DFT results

[HSE] NbIrSi (space group F-43m): calculated minimum direct band gap = 1.741 eV, Voigt–Reuss–Hill shear modulus = 99.06 GPa, VRH Young's modulus = 259.4 GPa, single-crystal elastic constant C11 = 328.5 GPa, single-crystal elastic constant C12 = 176.0 GPa, single-crystal elastic constant C44 = 118.0 GPa
[vdW-DF3-opt1] Li3AgI4 (space group Amm2): calculated minimum direct band gap = 2.677 eV
[optB88-vdW] cubic strontium titanate (space group Pm-3m), (111) biaxial strain, ε = +1.2%: calculated minimum direct band gap = 2.051 eV [measured: unstrained SrTiO3 (cubic perovskite, Pm-3m): smallest direct gap 3.75 eV]
[PBEsol+U] stannite Cu2ZnSiTe4 (space group I-42m), +0.8% biaxial strain in the (001) plane: calculated minimum direct band gap = 0.452 eV [measured: unstrained Cu2ZnSiTe4 (stannite, I-42m): band gap 1.47 eV (300 K, direct)]
[GFN1-xTB (tight binding)] Ge3Si2C (space group Cm), (001) biaxial strain, ε = +2% (remark: doubtful: the gap is so narrow that the bands may be crossed or inverted): calculated minimum direct band gap = 0.271 eV
[HSE06+D3(BJ)] C14H12O8S4 (space group P-1), under uniaxial strain of -1% in the [001] direction: calculated minimum direct band gap = 1.627 eV, orientationally averaged effective hole mass (harmonic average) = 2.142 m₀
[revM11] Rb2K2AgAuAs2 (space group Pm): calculated minimum direct band gap = 5.850 eV
[r²SCAN] PbFCl-type CaFCl: calculated minimum direct band gap = 6.291 eV
[GGA-PBEsol] Au2GeSe3 (space group Cmc21): calculated minimum direct band gap = 0.878 eV
[HSE] In2Al4P5Sb (space group P3m1): calculated minimum direct band gap = 1.344 eV
[GGA-PBEsol] CsRb2Ag3BiSb (space group R3m): calculated minimum direct band gap = 1.234 eV
[HSE] ordered Mg0.25Zn0.75Te (space group P-4m2): calculated minimum direct band gap = 2.445 eV, orientationally averaged effective hole mass (harmonic average) = 0.284 m₀ [measured: Mg0.25Zn0.75Te (alloy, F-43m): band gap 2.4 eV (UV-vis-NIR transmittance)]
[TPSS] NaAu3HfTe4 (space group P-43m), +3.6% biaxial strain in the (001) plane, other dimensions held: calculated minimum direct band gap = 0.849 eV
[vdW-DF3-opt1] C11H12FIN4O3 (space group P1): calculated minimum direct band gap = 3.004 eV
[DD-RSH-CAM] RbCdBiBr6 (space group P312): calculated minimum direct band gap = 5.588 eV
[r²SCAN+D3(BJ)] C6H2Ga2Cl2O4 (space group P-1), +1.6% uniaxial strain along [100]: calculated minimum direct band gap = 1.462 eV
[sX-LDA] AlIn3Br12 (space group C2): calculated minimum direct band gap = 3.640 eV
[HSE] Tl2SnF2Cl4 (space group C2/m), (001)-plane biaxial strain: +2%, cell clamped out of plane: calculated minimum direct band gap = 4.635 eV
[HSE06+D3(BJ)] ZrHf2Se6 (space group P-31m): calculated minimum direct band gap = 1.978 eV
[HSEsol] SbIn3O6 (space group P21/m): calculated minimum direct band gap = 1.954 eV
[HSE] Mn4Si7 (space group P-4c2), under uniaxial strain of -1.6% in the [001] direction: calculated minimum direct band gap = 1.588 eV [measured: Mn4Si7 (P-4c2): smallest direct gap 0.9 eV (film, optical absorption)]
[HSE] HfNb2WO10 (space group P4), at a pressure of 10 GPa: calculated minimum direct band gap = 3.324 eV, median photon energy hν for optical transitions = 9.170 eV
[GW (G0W0 from r²SCAN)] Ga2AlPS3 (space group Cm): calculated minimum direct band gap = 2.672 eV
[GGA-PBEsol] γ-Ba4Ta2O9 (space group P63/m), +2.4% strain along the [1-100] axis, no transverse cell relaxation: calculated minimum direct band gap = 4.095 eV
[HSE] bismuth oxytelluride (space group I4/mmm) (remark: doubtful): calculated minimum direct band gap = 1.718 eV
[DD-PBE0] K2Ga2As3 (space group P21/c): calculated minimum direct band gap = 1.707 eV
[r²SCAN] ordered Ga0.5Al0.5P0.25As0.75 (space group P3m1), under uniaxial strain of -1% in the [0001] direction: calculated minimum direct band gap = 1.516 eV
[B1WC] Rb2KAu3Sb2 (space group R-3m): calculated minimum direct band gap = 1.907 eV
[GW (G0W0 from HSE06)] CsHgInCl6 (space group P312): calculated minimum direct band gap = 5.625 eV
[evGW0@PBEsol] ordered W0.5Mo0.5AsBr (space group P3m1), (0001) biaxial strain, ε = +2%: calculated minimum direct band gap = 1.239 eV
[HSE] ordered AgIn0.5Al0.5STe0.5Se0.5 (space group P1): calculated minimum direct band gap = 1.743 eV
[HSE06+D3] C2H6Zn (space group P21/c), at a pressure of 2 GPa: calculated minimum direct band gap = 5.676 eV